PBEsol gives the lithium silver selenide LiAgSe [P4/nmm] (-1% equibiaxial strain in (001)) (remark: doubtful: the k-mesh, or the interpolation on it, may be too coarse) an average volume per atom of 17.0 Å³/atom.

PBE+D3(BJ) predicts that PbSiN2 [R3m] has a harmonic mean of the directional hole effective masses of 0.560 mₑ.

optB88-vdW gives IrCo intermetallic [R-3m] (-2.4% [0001] uniaxial strain) a density of states N(E) averaged over approximately EF ± 0.4 eV of 1.298 states/eV per atom and a highest spin magnetic moment among all atomic sites of 1.304 μ_B.

In experiments on Cu2FeGeS4 (I-42m), the volume is 18.63 Å³/atom (diffraction). SevenNet-0 (machine-learned potential) predicts that Cu2FeGeS4 [I-42m] has an average volume per atom of 18.7 Å³/atom.

r2SCAN gives NiBiAsO5 [P-1] a net magnetic moment μ of 0.00 Bohr magnetons per atom.

PW91 gives lanthanum lutetium oxide [R-3c] an average volume per atom of 15.1 Å³/atom.

PW91 predicts that MoMn [Cmmm] (+1% uniaxial strain along [100], other dimensions held) has a net magnetic moment μ of 0.67 Bohr magnetons per atom.

LDA predicts that PbAl7 intermetallic [R-3m] has a calculated density of 4.527 g/cm3, a mean NN distance of 2.807 Å, a lattice constant a of 2.995 Å, a c-axis length of 56.09 Å and an average Pb-site bond length (12 nearest neighbors) of 3.150 Å.

RPBE predicts that ordered Sn0.5Si0.5Se2 [C2] has a harmonic mean of the directional hole effective masses of 1.032 mₑ.

PET-OMat-S (machine-learned potential) predicts that ordered Zr0.125Ti0.875N [C2/m] has an average volume per atom of 10.0 Å³/atom.

PBEsol predicts that the barium manganese sulfide BaMnS3 [P63/mmc] has a density of states N(E) averaged over approximately EF ± 0.2 eV of 0.334 states/eV per atom, a near-EF spin polarization of -0.67 % and a highest spin magnetic moment among all atomic sites of 2.673 μ_B.

WC gives CaTiO2S [P3m1] (in the unit cell of CaTiO2Se) a calculated smallest valence-to-conduction band gap at the same k-point of 1.711 eV.